Crystal; Space group; Case; Theory; Remark; Result; lab value
Bi3Se2S; P-3m1; -; DFT-LDA; -; ΔE_f -0.25 eV/atom; -
InGa4P3As2; R3m; -; DFT (PBEsol); -; calculated E_g 0.71 eV; -
beta-copper(I) gallium oxide; -; -; DFT (PBEsol); -; "calculated density 5.884 g/cm3; average nearest-neighbour interatomic distance 1.881 Å; length of lattice vector a 5.332 Å; cell parameter along the b axis 6.446 Å; c 5.428 Å; average distance from the Cu site to its 4 nearest neighbors 2.132 Å"; "a = 5.46, b = 6.61, c = 5.274 Å (293 K, diffraction, on the paper's own axes); CuGaO2 (R-3m): density = 6.034 g/cm³ (X-ray)"
tetragonal VMnNaF6; P4_2nm; biaxial ε_∥ = +1%, (001) plane; LAK; doubtful: the run may have ended in a false, metastable or unconverged electronic or spin state; "density of states within about 0.4 eV of the Fermi energy 0.345 states/eV per atom; spin polarization near the Fermi level 100 %"; -
hexagonal NiTiSi; P-62m; -; SevenNet-0 (machine-learned potential); -; elastic stiffness constant C44 59.78 GPa; -
tetragonal Ti2LaKO6; P4/mmm; biaxial ε_∥ = -2.4%, (001) plane; DFT (PBEsol); without LO-TO splitting; highest phonon wavenumber at q = 0 (without LO–TO splitting) 709 cm-1; -
tetragonal TiSnPb2O6; I4mm; -; PBEsol+U; -; harmonic average of the effective mass of holes over crystal directions 0.626 m₀; -
InGaPAs; Pmm2; -; DFT (PBEsol); -; ΔE_f -0.25 eV/atom; -
clausthalite (lead(II) selenide); -; -; LAK; -; V/N 31.6 A^3/atom; volume = 28.45 Å³/atom (120 K, diffraction)
rock-salt zirconium mononitride; Fm-3m; -; LAK; -; V/N 12.4 A^3/atom; volume = 11.99 Å³/atom (diffraction)
tetragonal Sn2ZrPb3O9; P4/mmm; -; r2SCAN meta-GGA; -; harmonic average of the effective mass of holes over crystal directions 1.660 m₀; -
KMgYN2; P-4m2; at 1 GPa; DFT (PBEsol); -; harmonic average of the effective mass of holes over crystal directions 2.432 m₀; -
GeSnSe4; -; 2D form; DFT-LDA; -; electron affinity (EA) 5.71 eV; -
4H-elemental silicon; -; -; GFN1-xTB (tight binding); -; V/N 22.0 A^3/atom; Si (Fd-3m): volume = 20.02 Å³/atom (300 K, diffraction)
monoclinic Ga6P4SbAs; Pm; -; PET-MAD-S 1.6+D3(BJ) (machine-learned potential); -; V/N 21.6 A^3/atom; -
tetragonal Ru2NbTa; P4/mmm; biaxial ε_∥ = -1.6%, (001) plane; optB88-vdW; -; calculated E_g 0.00 eV; -
monoclinic CrSeO3F; P2_1/c; -; PBE+U; -; V/N 13.1 A^3/atom; -
orthorhombic Ni2Co2Si7Ge; Fmm2; -; DFT (PBE); -; V/N 13.3 A^3/atom; -
cubic AlNiCoCu; F-43m; -; PW91; not the ground state; calculated E_g 0.00 eV; -
cubic Sn4Se3S; Pm-3m; -; DFT (PBE); without LO-TO splitting; highest phonon wavenumber at q = 0 (without LO–TO splitting) 90 cm-1; -
trigonal SnSi7C8; P3m1; biaxial ε_∥ = -1.6%, (0001) plane; GFN1-xTB (tight binding); -; V/N 11.2 A^3/atom; -
PdNi3Si4; Pm; +2% uniaxial strain along [001]; DFT (PBEsol); -; "longest center-to-vertex distance in the Si coordination polyhedron 2.733 Å; ⟨ε_⊥⟩ -0.744 %"; -
monoclinic BiSbS3; Cm; -; PBE+D3(BJ); -; "calculated density 5.859 g/cm3; average nearest-neighbour interatomic distance 2.579 Å; length of lattice vector a 14.30 Å; cell parameter along the b axis 3.845 Å; c 8.826 Å; angle β between the conventional lattice vectors a and c 94.16 degrees"; -
trigonal MoSnSe4; P3m1; 4 GPa; r²SCAN+rVV10; -; V/N 21.7 A^3/atom; -
GaAl2N3; P3m1; +1.5% biaxial strain in the (10-10) plane; DFT-LDA; -; calculated direct gap E_g,dir 2.757 eV; GaAl2N3 (alloy, P63mc): band gap = 4.87 eV (film, optical transmittance and reflectance)
orthorhombic LiNaB2Br8; Amm2; -; PET-MAD-S 1.6 (machine-learned potential); without LO-TO splitting; highest phonon wavenumber at q = 0 (without LO–TO splitting) 602 cm-1; -
monoclinic Mo2W3; C2/m; biaxial ε_∥ = -2%, (010) plane; DFT (PBE); -; V/N 15.7 A^3/atom; -
rhombohedral BaSrTi2O6 (BST 50/50); R3m; +2% equibiaxial strain in (0001), other strain components zero; PBEsol+SOC; -; calculated direct gap E_g,dir 2.314 eV; BaSrTi2O6 (alloy, Pm-3m): smallest direct gap = 3.96 eV (film, optical transmittance)
rhombohedral iron trifluoride; -; -; DFT (PBE); -; "c 13.48 Å; calculated density 3.280 g/cm3; average nearest-neighbour interatomic distance 1.946 Å; shortest Fe–X distance (X in the first shell) 1.946 Å; longest center-to-vertex distance in the Fe coordination polyhedron 1.946 Å"; a = 5.21, c = 13.32 Å (VF3 type), density = 3.52 g/cm³ (D0_12)
trigonal WNbS2Se2; P3m1; -; GFN1-xTB (tight binding); -; softest optical mode frequency at q = 0 (negative if unstable) 12.07 cm-1; -
Cu4In3Sn; Pmm2; +2.4% uniaxial strain along [001], other dimensions held; r2SCAN meta-GGA; -; "average nearest-neighbour interatomic distance 2.662 Å; shortest Sn–X distance (X in the first shell) 2.786 Å; longest center-to-vertex distance in the Sn coordination polyhedron 2.822 Å"; -
AlN (aluminium nitride); -; -; PET-OMat-S (machine-learned potential); -; V/N 10.6 A^3/atom; volume = 10.43 Å³/atom (diffraction)